* CaBaSbBr [R3̄m, rhombohedral]: r²SCAN second-order elastic constant C33 39.03 GPa, second-order elastic constant C44 19.66 GPa, Poisson's ratio (Voigt–Reuss–Hill average) 0.298, speed of sound (longitudinal, polycrystalline) 3.461 km s⁻¹, aggregate shear-wave velocity V_S 1.857 km s⁻¹, Debye temperature from elastic constants 182.4 K
* C10H6N2O4 [P-1], at 4.5 GPa: HSE06+D3(BJ) (remark: doubtful: the cell isn't fully relaxed) calculated min. direct gap 2.727 eV
* PtMo₃B₄ [Pmmm, orthorhombic], uniaxially strained by +1.5% along [100], zero transverse strain: GGA-PBEsol D(E) averaged from about 0.2 eV below to about 0.2 eV above E_F 0.487 states/eV per atom, strain energy 3.027 meV per atom, uniaxial normal stress (compression negative) 6.748 GPa
* Ga₂La [P6/mmm, hexagonal], ε_[11̄00] = -1%, uniaxial: GGA-PBEsol lowest zone-centre optic mode frequency (negative when imaginary) 56.35 cm^-1
* La2Ni4ZnGa3 [P-4m2], -2.4% uniaxial strain along [110]: r²SCAN lattice parameter along the a axis 4.227 Å, c-axis length 9.675 Å, density ρ 7.570 g/cc, average nearest-neighbor distance ⟨d_NN⟩ 2.573 Å, shortest Zn–X distance (X in the first shell) 2.459 Å, longest center-to-vertex distance in the Zn coordination polyhedron 2.459 Å
* Cu₂SiSe₄ [I4̄2m, tetragonal]: SevenNet-0 (machine-learned potential) K_0 36 GPa
* Rb2K2CdBi2 [R-3m], +1% biaxial strain in the (10-10) plane: r²SCAN c-axis length 30.41 Å, density ρ 3.689 g/cc, average nearest-neighbor distance ⟨d_NN⟩ 3.297 Å, shortest Cd–X distance (X in the first shell) 2.751 Å, longest center-to-vertex distance in the Cd coordination polyhedron 2.751 Å, (101̄0) out-of-plane strain -0.539 %
* α-plumbous oxide, uniaxially strained by +2% along [100], zero transverse strain: HSE calculated min. direct gap 3.185 eV [measured: unstrained PbO (P4/nmm): smallest direct gap 2.84 eV (300 K, optical absorption)]
* GdNiGe [P63/mmc]: GGA-PBEsol average volume per atom 18.1 A^3/atom
* InNaAs [C2/m, monoclinic]: MACE-MPA-0 (machine-learned potential) (remark: without LO-TO splitting) ω_max(Γ) 183 cm^-1
* WFeO₄Cl [Pmmn, orthorhombic], 90-degree spiral spin configuration: LDA net spin moment 0.00 μB per atom
* Ta2MoMn [Fm-3m]: HSE E_f 0.21 eV/atom
* WCrCo6 [Pmm2]: PBEsol+DMFT largest persistent d-electron local moment in the paramagnet 0.427 μB, max. instantaneous d moment 2.181 μB, QP mass enhancement 1.635
* PdK₂Se₂ [Cmc2₁, orthorhombic]: LDA (remark: doubtful) harmonic mean of the directional hole effective masses 2.763 m0
* La2YCu3O6 [C2/m]: GGA-PBEsol lattice parameter along the a axis 15.58 Å, lattice parameter b 3.711 Å, c-axis length 7.055 Å, density ρ 5.383 g/cc, average nearest-neighbor distance ⟨d_NN⟩ 1.936 Å, ∠(a, c) of the conventional cell 98.86 °
* CaAs₄ [P2₁/c, monoclinic]: PET-OMAD-S+D3(BJ) (machine-learned potential) (remark: without LO-TO splitting) ω_max(Γ) 273 cm^-1